Crystal, Symmetry, Case, Theory, Volume [A^3/atom], experiment
Pb2Sn2HgTe5, Cm, -, r²SCAN, 33.7, -
ε-Cu3Sn, No. 59, "biaxial ε∥ = -3.6%, (010) plane", GGA-PBEsol, 13.5, unstrained Cu3Sn (Pmmn): volume 14.05 Å³/atom (diffraction)
RbMg4P2As, P4/mmm, +1.2% uniaxial strain along [100], PET-OMat-S+D3(BJ) (machine-learned potential), 24.1, -
BaTeSe2, P4mm, -, BEEF-vdW, 32.8, -
wurtzite cadmium telluride, No. 186, [0001] axis strained uniaxially by +0.5%, optB88-vdW, 36.6, unstrained CdTe (F-43m): volume 34.01 Å³/atom (diffraction)
Sc4In2N, I4/mmm, -, SOGGA, 20.0, -
CsLuRuH6, No. 216, -, PET-OMAD-S (machine-learned potential), 11.9, -
TiNbTa4C6, No. 12, -, optB88-vdW, 11.0, -
Ta2Ru, No. 140, -, GGA-PBEsol, 16.9, -
ZnN2F2, C2/m, at 0.5 GPa, vdW-DF2, 14.5, -
lutetium pyrosilicate (Lu2Si2O7), No. 12, "biaxial ε∥ = +3%, (100) plane", GGA-PBEsol, 12.9, "unstrained Lu2Si2O7 (C2/m): volume 12.51 Å³/atom (293 K, diffraction)"
NbIr4, No. 87, -, HSE, 14.6, -
MgLa2Y, No. 123, -, HSEsol, 32.5, -
Ta8Ga, I4/mmm, -, r²SCAN, 17.7, -
zinc-blende MnN, F-43m, -, BEEF-vdW, 9.8, -
sodium disulfide (NaS), No. 71, -, SCAN+rVV10, 22.5, NaS (R-3m): volume 26.23 Å³/atom (diffraction)
BaAg2SiSe4, I-42m, +1.5% biaxial strain in the (001) plane, DFT-LDA, 24.7, -
SiGeCl4, Pmn21, -, r2SCAN+D3(BJ), 28.5, -
Y2ZrN2, No. 166, -, HSE06+D3(BJ), 16.1, -
oP10-chromium tetraboride, -, -, SCAN+rVV10, 7.3, "CrB4 (Immm): volume 7.48 Å³/atom (293 K, diffraction)"
LaZrAu2Ge2, No. 164, -, SevenNet-0 (machine-learned potential), 21.6, -
ordered CdS0.6Te0.4, No. 119, [001] axis strained uniaxially by -1.5%, GGA-PBEsol, 28.1, -
V3IrRh2, No. 12, -, HSE, 13.3, -
Cu2GeSSe2, No. 36, -, DFT-LDA, 19.5, -
niobium disulfide (NbS2), No. 166, P = 1.5 GPa, DFT-LDA, 17.9, -
yttrium orthoaluminate (YAlO3), No. 156, "biaxial ε∥ = -3%, (0001) plane", r²SCAN, 11.9, unstrained YAlO3 (P63/mmc): volume 12.34 Å³/atom (diffraction)
AlInGa2P3As, Cm, -, GAM, 22.9, -
TaPt, Cmcm, +3% biaxial strain in the (010) plane, r2SCAN+SOC, 17.2, -
W3Ta, No. 40, -, SevenNet-l3i5 (machine-learned potential), 16.7, -
In3AlP2Sb2, No. 6, -, BEEF-vdW, 29.7, -
BiSbS2O6F2, No. 6, -, optPBE-vdW, 17.3, -
ZrSiC2, No. 186, "biaxial ε∥ = -1.5%, (0001) plane", PET-OMat-S (machine-learned potential), 13.3, -